Compound	Space group	measured	Functional	Volume [Å³/atom]
ScTlO3	Ibca, no. 73	-	r²SCAN	13
HfBe4N4	P2/c, no. 13	-	r²SCAN	9
Nb6Sc5MnO24	P-1, no. 2	-	r²SCAN	12
MgInO5P	Pnnm, no. 58	-	r2SCAN+rVV10	13
Cu3RhH	P3m1, no. 156	-	r²SCAN	10
Co5Mn4Sb4	I4/m, no. 87	-	r²SCAN	17
Mo3W10TaAs	P4mm, no. 99	-	r²SCAN	16
Ga15ZnCu15YbTe32	P1, no. 1	-	HSEsol	27
perovskite yttrium scandate	-	-	r²SCAN	12
Y2CdGa3Ge	Cmcm	-	r²SCAN	21
SiC	Iba2	SiC (R3m): volume = 10.34 Å³/atom (diffraction)	HSE	11
TaSrRb2O3F3	R3m, no. 160	-	r²SCAN	17
IrHf2LuGeAs	Pmmn, no. 59	-	r²SCAN	20
Ga2CuAsTe2	I-4m2, no. 119	-	r2SCAN+rVV10	25
Y2LaSbN	Cmcm, no. 63	-	r²SCAN	24
TaCoSr2O6	P-62c, no. 190	-	r²SCAN	12